wurtzite MgO (space group P63mc), +1.6% uniaxial strain along [0001] by GGA-PBE (remark: doubtful; without LO-TO splitting) -> highest Γ-point phonon frequency 518 cm-1 [observed: unstrained MgO (rocksalt, Fm-3m): highest zone-centre phonon = 396.5 cm⁻¹ (single crystal, 295 K, infrared reflectance)]
AlAs (space group F-43m), on the lattice of AlP by GW (G0W0@PBE) -> calculated band-gap energy 1.98 eV [observed: unstrained AlAs (F-43m): band gap = 2.16 eV (approximate)]
monoclinic As2Cl2SnV (space group No. 10), at 0.5 GPa by rVV10 -> V/N 22.6 A^3/atom
rhombohedral Li2NbO6Ta (space group No. 148), +4.5% uniaxial strain along [0001] by GGA-PBE -> energy relative to the unstrained structure 14.54 meV per atom, longitudinal stress in uniaxial tension (+) or compression (−) 9.993 GPa